Computed values

Q: What does r2SCAN+rVV10 give for AgCoP2Se6 (space group P2/c)?
A: The net moment is 0.00 μB per atom.

Task: estimate the r2SCAN+U result for CsFeF5 (space group Immm).
Answer: volume 16.7 Å³ per atom

Q: What does PBEsol against the same mixture give for lithium aluminium sulfate (LiAl(SO4)2) (space group P-4) (compare: mixture)?
A: The energy in PBEsol above the mixture of its competing phases is 51 meV per atom.

Q: What does r2SCAN meta-GGA give for Sr2GaOsO6 (space group P4/mmm)?
A: The energy of formation is -2.24 eV per atom.

Task: estimate the HSE06 hybrid DFT result for 3C-carborundum (space group F-43m).
Answer: calculated band gap 2.23 eV
In experiments on SiC (F-43m), the band gap is 2.39 eV (3C, 298 K).

Task: estimate the r2SCAN meta-GGA result for Mn2TeI2 (space group Cc).
Answer: calculated least direct gap 1.98 eV

Q: What does GGA-PBE give for Co3CuN (space group Pm-3m)?
A: The net moment is 0.85 μB per atom.

Task: estimate the r2SCAN meta-GGA result for Cs2TlScF6 (space group I4/m).
Answer: volume 20.5 Å³ per atom

Q: What does r2SCAN meta-GGA give for LaPt2Si2 (space group I4/mmm)?
A: The volume is 18.3 Å³ per atom.

Q: What does r2SCAN meta-GGA give for MnAg7O2 (space group R-3m)?
A: The largest atomic moment is 2.91 μB, the magnetisation is 0.00 T, the size of the spin polarisation at Fermi level is 0.0 % and the lead of parallel spins over the best other order is -43 meV per magnetic atom.

Task: estimate the HSE06+D3 result for vanadium trifluoride oxide (VOF3) (space group P42nm).
Answer: volume 13.5 Å³ per atom
When VOF3 (P21/c) is measured, the volume is 13.02 Å³/atom (183 K, diffraction).

Q: What does r2SCAN meta-GGA give for KZrS2 (space group P-3m1)?
A: The energy of formation is -1.72 eV per atom.

Q: What does GW (G₀W₀@r2SCAN) give for barium fluosilicate (BaSiF6) (space group R-3)?
A: The calculated band gap is 12.89 eV.

Q: What does r2SCAN+U, with Eu²⁺ and U = 5 eV give for Eu2H(BO3) (space group C2/m)?
A: The position of the lowest empty 4f level by r2SCAN+U is 11.9 eV and the position of the highest filled 4f level by r2SCAN+U is 1.5 eV.

Q: What does r2SCAN+rVV10 give for diantimony trisulfide (Sb2S3) (space group Pnn2)?
A: The net moment is 0.00 μB per atom.

Task: estimate the r2SCAN meta-GGA result for Ba2ZrReO6 (space group P4/mmm).
Answer: calculated least direct gap 1.71 eV

Task: estimate the r2SCAN meta-GGA result for TaW4Ge2Si (space group I4/mcm).
Answer: energy of formation -0.01 eV per atom

Q: What does HSE06 hybrid DFT give for CsAuSe (space group I4/mmm)?
A: The calculated band gap is 2.10 eV.

Q: What does r2SCAN+U give for lithium pentaferrite (LiFe5O8) (space group R3m)?
A: The largest atomic moment is 3.96 μB, the magnetisation is 0.79 T and the lead of parallel spins over the best other order is -197 meV per magnetic atom.
When LiFe5O8 (P4332) is measured, the saturation magnetisation is 0.39 T (saturation).

Task: estimate the GGA-PBE result for dicobalt phosphide (Co2P) (space group Pnma).
Answer: largest atomic moment 0.24 μB, magnetisation 0.13 T, size of the spin polarisation at Fermi level 43 % and lead of parallel spins over the best other order 1 meV per magnetic atom

Q: What does r2SCAN meta-GGA give for LiThSi (space group I4/mmm) (treated as non-magnetic)?
A: The bulk modulus is 41 GPa.

Task: estimate the DD-RSH-CAM with spin-orbit coupling result for wurtzite cadmium monosulfide.
Answer: calculated excess of the least direct gap over the band gap by DD-RSH-CAM 0.00 eV

Task: estimate the r2SCAN+U result for Nd2CoPtO6 (space group P21/c).
Answer: volume 12.3 Å³ per atom

Q: What does r2SCAN+rVV10 give for divanadium pentoxide (V2O5) (space group Cmcm)?
A: The volume is 14.0 Å³ per atom.
When V2O5 (Pmmn) is measured, the volume is 12.91 Å³/atom (diffraction).